Computed values

Task: estimate the PBE result for MgBe5N4 in P63mc, #186.
Answer: ΔE_f -1.0 eV atom⁻¹

Q: What does optB86b-vdW give for verbeekite (palladium diselenide)?
A: The theoretical density is 7.22 g/cm3, the formation energy ΔE_cp relative to the most competing phases is 9 meV/atom and the D(E_F) is 0.21 per eV per atom.
Measurements on PdSe2 (distorted pyrite-type orthorhombic, Pbca) find a density of 6.77 g/cm³.

Task: estimate the r2SCAN result for Na2LuAuCl6 in P21/c, #14.
Answer: average volume per atom 28 A^3/atom

Q: What does PBE give for LiLaPtSn in F-43m, #216?
A: The theoretical density is 9.00 g/cm3, the formation energy ΔE_cp relative to the most competing phases is 29 meV/atom and the atomization energy per atom is 4.47 eV atom⁻¹.

Task: estimate the r2SCAN result for ThZrO4 in P-4m2, #115.
Answer: ΔE_f -3.8 eV atom⁻¹

Q: What does r2SCAN+rVV10 give for Pb5Te4Se in I4/mmm, #139?
A: The theoretical density is 8.13 g/cm3, the formation energy ΔE_cp relative to the most competing phases is 16 meV/atom and the atomization energy per atom is 3.33 eV atom⁻¹.

Task: estimate the r2SCAN result for TlTaB2O6 in Pna21, #33.
Answer: theoretical density 6.12 g/cm3, formation energy ΔE_cp relative to the most competing phases -1 meV/atom and atomization energy per atom 6.50 eV atom⁻¹

Q: What does r2SCAN give for V3PdC in Pm-3m, #221?
A: The maximum atomic magnetic moment μ_max is 0.78 μB, the saturation magnetization is 0.00 T, the Fermi-level spin polarization magnitude is 0.0 % and the energy change from FM to the most stable non-FM ordering is -7 meV per magnetic atom.

Q: What does r2SCAN+U give for KCr2F6 in P-1?
A: The theoretical density is 3.18 g/cm3 and the formation energy ΔE_cp relative to the most competing phases is 10 meV/atom.

Task: estimate the r2SCAN result for NbTcO4 in Pc, #7.
Answer: max. AM spin splitting 0.48 eV, avg. altermagnetic splitting ΔE_avg 0.110 eV and stabilization energy of the best altermagnetic state over the best non-altermagnetic state -1.3 meV per magnetic atom

Task: estimate the r2SCAN+rVV10 result for CsYbCl3 in Pm-3m.
Answer: shear modulus G 18 GPa and Young's modulus 45 GPa

Task: estimate the r2SCAN+rVV10 result for potassium dicyanamide in R3, #146.
Answer: ΔE_f -0.2 eV atom⁻¹

Q: What does r2SCAN give for Ni3HgGeS2 in R-3m, #166?
A: The net magnetic moment μ is 0.0 μB/atom.

Q: What does r2SCAN+rVV10 give for VSeCl in P-3m1, #164?
A: The average volume per atom is 22 A^3/atom.

Q: What does r2SCAN give for KRh3B2 in P6/mmm?
A: The theoretical density is 7.66 g/cm3, the atomization energy per atom is 5.21 eV atom⁻¹ and the D(E_F) is 0.233 per eV per atom.

Q: What does r2SCAN give for Cs3CdH5 in I4/mcm, #140?
A: The Bader charge on H is -0.57 e.

Task: estimate the r2SCAN result for GdCuSi in P63/mmc.
Answer: bulk modulus 95 GPa

Task: estimate the r2SCAN+rVV10 result for β-silver(I) telluride in P21/c, #14.
Answer: average volume per atom 24 A^3/atom
Measurements on it find a volume of 22.56 Å³/atom (297 K, diffraction).

Q: What does r2SCAN give for ScTiNi2 in Fm-3m, #225?
A: The shear modulus G is 27 GPa and the Young's modulus is 76 GPa.

Task: estimate the r2SCAN result for Sr4Bi2O in I4mm, #107.
Answer: r2SCAN high-frequency relative permittivity 8.08

Q: What does r2SCAN give for TlAgF6 in P-1, #2?
A: The theoretical density is 5.84 g/cm3, the formation energy ΔE_cp relative to the most competing phases is 39 meV/atom and the atomization energy per atom is 2.82 eV atom⁻¹.

Q: What does HSE06 give for Ca2PbF6 in P-62m?
A: The theoretical direct gap E_g^dir is 6.88 eV, the theoretical density is 5.38 g/cm3 and the formation energy ΔE_cp relative to the most competing phases is 102 meV/atom.

Q: What does PBE give for Mg2As2O5 in C2/c, #15?
A: The theoretical density is 2.90 g/cm3 and the atomization energy per atom is 4.60 eV atom⁻¹.

Q: What does r2SCAN+rVV10 give for TlNbOCl4 in C2, #5?
A: The bulk modulus is 22 GPa.

Q: What does r2SCAN give for Cs2K2PdPt in P-6m2, #187?
A: The ΔE_f is 0.0 eV atom⁻¹.

Task: estimate the r2SCAN+D4 result for ScZr2Cl3 in C2/m, #12.
Answer: average volume per atom 23 A^3/atom

Task: estimate the r2SCAN result for CrNiP2 in P21/m, #11.
Answer: net magnetic moment μ 0.0 μB/atom

Task: estimate the r2SCAN+rVV10 result for CsLaF4 in P4/mmm, #123.
Answer: theoretical density 4.97 g/cm3

Q: What does r2SCAN give for MnRhZn2 in Fm-3m, #225?
A: The ΔE_f is -0.4 eV atom⁻¹.

Task: estimate the r2SCAN+rVV10 result for potassium azide in C2/m, #12.
Answer: theoretical density 2.12 g/cm3, formation energy ΔE_cp relative to the most competing phases 24 meV/atom and atomization energy per atom 4.05 eV atom⁻¹
Experimentally, KN3 (body-centred tetragonal, I4/mcm) has a density of 2.04 g/cm³.

Q: What does G0W0 from r2SCAN, before the exciton give for Ga5Al(BO3)6 in P-1, #2?
A: The theoretical G₀W₀ quasiparticle gap (excitonic effects neglected) is 7.58 eV.

Q: What does HSEsol give for RbKHgTe2 in I-4m2, #119?
A: The net magnetic moment μ is 0.0 μB/atom.